1. Nb1 S1 Se3 W1 in Pmn21: r²SCAN+SOC density of electronic states g(E) within roughly 0.4 eV on either side of the Fermi level 0.387 states/eV per atom
2. Sr2IrGe (strontium iridium germanide) in R3m: PBEsol elastic stiffness constant C33 30.73 GPa, elastic stiffness constant C44 3.25 GPa, ν_H 0.343
3. RuCo2Ni3Al6 intermetallic in Pmm2: r2SCAN density of electronic states g(E) within roughly 0.4 eV on either side of the Fermi level 0.339 states/eV per atom, spin polarization around the Fermi energy 15.04 %, maximum site-projected spin moment 0.952 μ_B
4. AuO (gold oxide) in P21/c: PBEsol E_f -0.06 eV/atom
5. hexagonal LiO in P63/mmc: TASK theoretical width of the largest electronic gap close to E_F 3.707 eV, theoretical gap between the highest occupied and lowest unoccupied levels 3.707 eV; vs experiment: optical gap 3.0 eV (powder, 295 K, UV/Vis diffuse reflectance)
6. ordered Ba0.5Sr1.5Zn in C2/m: PBEsol (remark: without LO-TO splitting) maximum zone-center phonon frequency (no LO-TO splitting) 158 cm⁻¹
7. Cl4 Ge1 Mn1 in C2/m: rVV10 theoretical band gap 1.82 eV
8. Ag8Sb (silver antimonide) in I4/mmm: r²SCAN+SOC (remark: doubtful: it includes the strain energy of another functional's geometry) E_f 0.03 eV/atom
9. Ge1 Te6 Ti1 in C2/m: HSE06+D3(BJ) theoretical minimum direct band gap 0.751 eV, directionally averaged hole effective mass (harmonic mean) 0.373 mₑ
10. CaYAuGe in F-43m, (110) surface, 5.0 Å film: r2SCAN E_vac − E_VBM 3.34 eV
11. Ti3V2N4 (titanium vanadium nitride) in C2/m, (001) face, 18.6 Å thick film: BEEF-vdW electron work function 4.06 eV
12. U3O8 in Cmmm: r2SCAN maximum site-projected spin moment 0.834 μ_B
13. La4Sb3Bi in I4/mmm, Si substituting for Sb (site 2 of 2), 1 in 12: PBEsol density of electronic states g(E) within roughly 0.4 eV on either side of the Fermi level 0.379 states/eV per atom
14. YPd2Si2 (yttrium palladium silicide) in I4/mmm: SevenNet-0 (machine-learned potential) cell volume per atom 17.3 Å^3/atom
15. WMo3 in P4/mmm, neutral W-on-Mo antisite (next to 8 Mo), 32-atom cell, Mo-rich: PBEsol formation energy E_f 0.00 eV
16. Sc2TeSe in R-3m, (11-20) surface, 13.8 Å film: r²SCAN+D3(BJ) density of electronic states g(E) within roughly 0.2 eV on either side of the Fermi level 0.613 states/eV per atom
17. GaSn2Sb in I-42d: PBEsol density of electronic states g(E) within roughly 0.2 eV on either side of the Fermi level 0.052 states/eV per atom, shear modulus (VRH average) 22.92 GPa, Hill Young's modulus E_H 58.59 GPa, elastic stiffness constant C11 65.07 GPa, elastic stiffness constant C12 34.05 GPa, elastic stiffness constant C13 32.88 GPa
18. MgB7 in Imma, Y substituting for Mg (12-fold site), 1 in 4: r²SCAN+D3(BJ)+SOC substitution energy E_sub 1.24 eV
19. Sc3FeGa3Sn2 in P-62m: r2SCAN a-axis length 6.993 Å, c-axis lattice parameter 4.070 Å
20. Rb3NiO2 (rubidium nickel oxide) in P42/mnm, (100) face, 9.3 Å thick film: PBEsol electron work function 1.91 eV
21. GaAl5As5Sb in P3m1, Se substituting for Sb, 1 in 4: r2SCAN (remark: doubtful) substitution energy E_sub -0.58 eV
22. BaDy2NiO5 in Immm, (100) surface, 3.7 Å film: PBEsol density of electronic states g(E) within roughly 0.2 eV on either side of the Fermi level 1.505 states/eV per atom, spin polarization around the Fermi energy -100 %, maximum site-projected spin moment 4.787 μ_B
23. ZrPd5Ag2 intermetallic in I4/mmm: SG4 density of electronic states g(E) within roughly 0.4 eV on either side of the Fermi level 0.382 states/eV per atom
24. Zn3Al intermetallic in R-3m, (11-20) face, 4.2 Å thick film: LDA electron work function 4.08 eV